How well do first-principles methods describe URuAl (P-62m)?

Lattice constant a
- calculated, PBEsol: 6.638 Å
- measured: 6.895 Å

Band gap
- calculated, PBE: 0.00 eV
- calculated, r²SCAN: 0.00 eV
- measured: 0 eV (a metal, no gap)

Lattice constant c
- calculated, PBEsol: 4.148 Å
- measured: 4.02 Å
- measured: 4.029 Å